Ga₂InMg₉ (P4/mmm) was studied in SevenNet-0 (machine-learned potential), where its bulk modulus equals 39 GPa.

Within r²SCAN, Ag2CuTaTe4 (P-42m) is found to have a volume of 31 Å³/atom.

Cu₃AuNi₂ (P4/mmm) was studied in LDA (remark: doubtful: the average over energy may be far from the value at the Fermi level itself, and can even change the other way), where its density of states within about 0.2 eV of the Fermi level equals 0.685 states/eV per atom.

Within MACE-MPA-0 (machine-learned potential), Cu₃RhPt₂ (P4/mmm) is found to have a bulk modulus of 169 GPa.

Within EV93, Zn₂Mg₃Ca₃ (P6̄2m) is found to have a density of states within about 0.2 eV of the Fermi level of 0.714 states/eV per atom.

Bi₆Ga₅In (P3m1) was studied in r²SCAN, where its lattice constant a equals 4.551 Å, its lattice constant c equals 22.17 Å, its density equals 7.171 g/cm³, its mean distance to the nearest neighbour equals 2.762 Å, its shortest distance from Bi to its first shell of neighbours equals 2.745 Å and its longest distance from Bi to its first shell of neighbours equals 2.913 Å.

Hg₃MgS₂Te₂ (R3m) (under biaxial strain of +1% in the (0001) plane) was studied in HSE06, where its calculated band gap equals 0.0 eV.

La2PtAu (Amm2) was studied in revTPSS (remark: doubtful: it includes the strain energy of another functional's geometry), where its formation energy equals -0.9 eV/atom.

K3Au2I (P4/mmm) was studied in vdW-DF3-opt1 (remark: doubtful: the gap is so narrow that the bands may be inverted), where its hole mass (harmonic mean over directions) equals 0.226 m_e.

Within r²SCAN, PbAgBr₃ (Pm) (under biaxial strain of +1.2% in the (001) plane) is found to have a lattice constant a of 6.091 Å, a lattice constant b of 4.501 Å, a lattice constant c of 7.412 Å, a density of 4.949 g/cm³, a mean distance to the nearest neighbour of 2.826 Å and a shortest distance from Br to its first shell of neighbours of 2.662 Å.

Within HSE06, Mo₅FeGe₂ (P4̄m2) is found to have a magnetic moment of 0.3 μB/atom.

Within r²SCAN, NaAg2ScCl6 (R-3) (+1% uniaxial strain along [1-100]) is found to have a lattice constant a of 6.888 Å, a lattice constant c of 17.66 Å, a density of 3.432 g/cm³, a mean distance to the nearest neighbour of 2.551 Å, a shortest distance from Sc to its first shell of neighbours of 2.497 Å and a longest distance from Sc to its first shell of neighbours of 2.500 Å.

CaLaIrCu (Amm2) was studied in BLYP, where its volume equals 25 Å³/atom.

HfMoNb2Ge2 (I4mm) was studied in PET-MAD-S 1.6 (machine-learned potential) (remark: doubtful: the cell is unstable against strain in DFT), where its elastic constant C11 equals 155.7 GPa, its elastic constant C12 equals 198.2 GPa, its elastic constant C13 equals 104.0 GPa, its elastic constant C33 equals 329.3 GPa and its elastic constant C44 equals 54.07 GPa.

Within MACE-MPA-0 (machine-learned potential), Al₃NiIr₂Ti₃ (P6̄2m) is found to have an elastic constant C44 of 82.78 GPa, a Poisson's ratio (Hill average) of 0.296, a longitudinal speed of sound in a polycrystal of 5.367 km/s, a transverse speed of sound in a polycrystal of 2.889 km/s and an elastic Debye temperature of 390.8 K.

Within PBEsol, Sr2BaAl (P4mm) is found to have a density of states within about 0.2 eV of the Fermi level of 0.933 states/eV per atom, a mean Fermi velocity of 2.682 10⁵ m/s, a shear modulus (Hill average) of 10.96 GPa, a Young's modulus (Hill average) of 26.92 GPa, an elastic constant C11 of 31.46 GPa and an elastic constant C12 of 8.28 GPa.

V₂TiZrN₄ (Pmmm) was studied in PBEsol (remark: without LO-TO splitting), where its highest zone-center phonon equals 647 cm-1.

Within PBEsol, Au₃PS₄ (P4̄3m) is found to have a lowest optical phonon at the zone centre (negative if imaginary) of -26.31 cm⁻¹.

BaAsF (Cmcm) (under biaxial strain of +2% in the (001) plane) was studied in HSE06, where its calculated band gap equals 0.0 eV.

Y2AuZn (Pm) was studied in PBEsol, where its lowest optical phonon at the zone centre (negative if imaginary) equals 90.31 cm⁻¹.

NiRu₂ (I4/mmm) (lattice fixed to that of Ru₂Pt) was studied in r²SCAN, where its resistivity from phonons at 300 K (in the basal plane) equals 12.95 μΩ cm, its resistivity from phonons at 300 K (along c) equals 20.89 μΩ cm, its electron-phonon coupling constant λ equals 0.519 and its electrons' mean free path at 300 K equals 4.203 nm.

AlNbO₄ (aluminium niobate) (F4̄3m) was studied in HSE06, where its lowest optical phonon at the zone centre (negative if imaginary) equals 56.65 cm⁻¹.

Sr₅BaSi₂O₁₀ (Fmm2) was studied in PBEsol, where its shear modulus (Hill average) equals 36.13 GPa, its Young's modulus (Hill average) equals 93.67 GPa, its highest zone-centre vibration of the computed cell equals 916.0 cm⁻¹, its energy of mixing from Ba3SiO5 and Sr3SiO5 in the I4/mcm structure equals 20.64 meV/atom, its Poisson's ratio (Hill average) equals 0.296 and its longitudinal speed of sound in a polycrystal equals 4.974 km/s.

Ga₅IrLa (P4/mmm) (lattice fixed to that of LaCoGa₅) was studied in PBEsol, where its lowest optical phonon at the zone centre (negative if imaginary) equals 80.17 cm⁻¹.

Within PBEsol+D3, RbKF₄ (Cmmm) (remark: doubtful: the average over energy may be far from the value at the Fermi level itself, and can even change the other way) is found to have a density of states within about 0.4 eV of the Fermi level of 0.892 states/eV per atom.

TaAs (tantalum monoarsenide) (P6̄2m) was studied in HSEsol, where its density of states within about 0.2 eV of the Fermi level equals 0.299 states/eV per atom.

InPt₂Zr (Pmmm) was studied in PBEsol, where its volume equals 18 Å³/atom.

Within r²SCAN+rVV10, Zr₄O (Pm3̄m) is found to have a formation energy of -1.2 eV/atom.

Within vdW-DF2, Cu₃Si₂ (R3̄m) is found to have a formation energy of 0.3 eV/atom.

Within r²SCAN, Y4Hf3ZrBi4 (C2/m) is found to have a calculated band gap of 0.0 eV.

S (sulphur) (C222₁) (+1.5% biaxial (001) strain at constant perpendicular cell length) was studied in r²SCAN+D3(BJ), where its calculated smallest direct gap equals 2.093 eV.

Within r²SCAN, NaBr (P42/mnm) (remark: without LO-TO splitting) is found to have a highest zone-center phonon of 188 cm-1. Experiment gives NaBr (Fm-3m) a highest zone-centre phonon of 135 cm⁻¹ (film, far-infrared transmission).